First-principles data

| formula | space group | case | experiment | method | result |
|---|---|---|---|---|---|
| alpha-SnS | Pnma | +1.6% biaxial strain in the (001) plane | unstrained SnS (Pnma): band gap = 1.01 eV (powder, diffuse reflectance spectroscopy) | HSE06 hybrid DFT | theoretical electronic band gap 1.58 eV |
| LaTaN2O | Fmmm | started as Fmmm | - | mBJ | onset of the high-absorption region (α ≥ 10/μm) 2.308 eV; spectral reflectance at 589 nm 28.35 %; 589 nm refractive index 3.244; extinction coefficient k at 589 nm 0.314; 193 nm refractive index 2.156; extinction coefficient k at 193 nm 1.096 |